Calculated properties

Task: estimate the r2SCAN+D4 result for F (R-3m) (at 8 GPa) (remark: doubtful).
Answer: hole conductivity effective mass (directional harmonic mean) 2.776 mₑ

Q: What does PBE+U give for LiPd2VO4 (P4/nmm)?
A: The a is 6.906 Å and the c is 4.179 Å.

Task: estimate the HSE06 result for PdZr4Si4 (C2/m) (remark: doubtful: it includes the strain energy of another functional's geometry).
Answer: formation energy from the elements -1.06 eV/atom

Task: estimate the optB88-vdW result for ordered Mg2Ga0.5In2.5 (P4/mmm).
Answer: calculated bandgap 0.00 eV

Q: What does PBEsol give for Mg8Pt4Pd2ZnCu (P2/m)?
A: The mean atomic volume is 15.5 Å3/atom.

Q: What does SCAN give for Bi2Ru (Fm-3m)?
A: The density of states within about 0.2 eV of the Fermi energy is 0.625 states/eV per atom, the mean carrier speed at the Fermi energy is 5.937 10⁵ m/s and the E − E(C2/m) is 116.8 meV per atom.

As measured, AlMnGe (P4/nmm) has a band gap of 0 eV (metallic, no gap).
Task: estimate the HSE06 result for AlMnGe (Pmmn) (spins 90° spiral).
Answer: calculated bandgap 0.00 eV

Task: estimate the SevenNet-0 (machine-learned potential) result for PbAgY (P6_3/mmc) (remark: doubtful: it relaxed to a cell whose proportions differ from the given one's by over 8%; without LO-TO splitting).
Answer: highest phonon wavenumber at q = 0 (without LO–TO splitting) 141 cm⁻¹

Task: estimate the HSE06+D3 result for GeI3 (R-3) (at 4 GPa).
Answer: calculated minimum direct band gap 2.612 eV

Task: estimate the r2SCAN50 result for PbHgSe2 (P-4m2).
Answer: calculated minimum direct band gap 3.099 eV

Q: What does HSE06 give for LiCs2SbCl6 (Fm-3m)?
A: The calculated minimum direct band gap is 4.155 eV, the VRH shear modulus G is 9.74 GPa, the Hill Young's modulus EH is 25.07 GPa, the elastic modulus C11 is 28.79 GPa, the elastic modulus C12 is 15.03 GPa and the elastic modulus C44 is 12.30 GPa.

Task: estimate the HSE06 result for ordered Li0.5Na0.5BiTi2O6 (Amm2).
Answer: mean atomic volume 12.8 Å3/atom